crystal & symmetry & case & lab value & theory & remark & result \\
\hline
Mo3Ru6Co & P3m1 & - & - & PET-OMat-S (machine-learned potential) & - & elastic constant C11 395.0 GPa; elastic constant C12 203.5 GPa; elastic constant C13 151.1 GPa; elastic constant C33 442.8 GPa; elastic constant C44 -76.19 GPa \\
Sr2TiRuO6 & P4/mmm & pressure: 2 GPa & - & DFT (PBE) & - & change in volume -1.124 % \\
cubic SrF2 & Fm-3m & -0.5% biaxial strain in the (110) plane & - & DFT (PBE) & - & energy relative to the unstrained cell 0.293 meV/atom; mean in-plane stress, positive in tension -0.543 GPa \\
BaSrGe2S6 & P-6m2 & - & - & DFT (PBE) & - & energy of formation -0.9 eV per atom \\
Sr2TiZrO6 & P4/mmm & - & - & DFT (PBEsol) & doubtful & hole mass (harmonic mean over directions) 1.264 m_e \\
Li6S2HI & C2 & (001) biaxial strain, ε = -3% & - & DFT (PBEsol) & - & mean electron mass 0.45 electron masses \\
Bi2Se3 & - & sheet & - & HSE06@PBE & - & electron affinity 4.9 eV \\
Se & Pbam & - & Se (P21/c): volume 28.47 Å³/atom (173 K, diffraction) & PET-MAD-S 1.6 (machine-learned potential) & - & volume 26 Å³ per atom \\
TaHf5 & P-62m & - & - & r2SCAN meta-GGA & - & energy of formation 0.1 eV per atom \\
β-Ti & - & - & - & DFT-LDA & - & density of states within about 0.2 eV of the Fermi level 2.287 states/eV per atom; mean Fermi velocity 3.024 10⁵ m/s \\
Sr2SiCO6 & R32 & at the lattice parameters of Ca2SiCO6 & - & DFT (PBE) & - & mean distance to the nearest neighbour 1.617 Å; mean distance from the Sr site to its 6 nearest neighbours 2.405 Å \\
Cs2NaCoF6 & Fm-3m & -1% axial strain in the [111] direction & - & DFT (PBEsol) & doubtful: the average over energy may be far from the value at the Fermi level itself, and can even change the other way & density of states within about 0.2 eV of the Fermi level 0.748 states/eV per atom \\
LaYSc2O6 & I-42m & - & - & DFT (PBEsol) & - & energy of formation -3.5 eV per atom \\
HfFeSe & F-43m & -1.2% axial strain in the [111] direction & - & DFT-LDA & - & calculated band gap 0.0 eV \\
Pb4SnSe5 & I4/mmm & +0.8% biaxial strain in the (001) plane & - & DFT (PBEsol) & - & volume 28 Å³ per atom \\
HfNbSe4 & - & 2D slab, at the lattice parameters of HfVSe4 & - & r2SCAN meta-GGA & - & density of states within about 0.2 eV of the Fermi level 0.369 states/eV per atom \\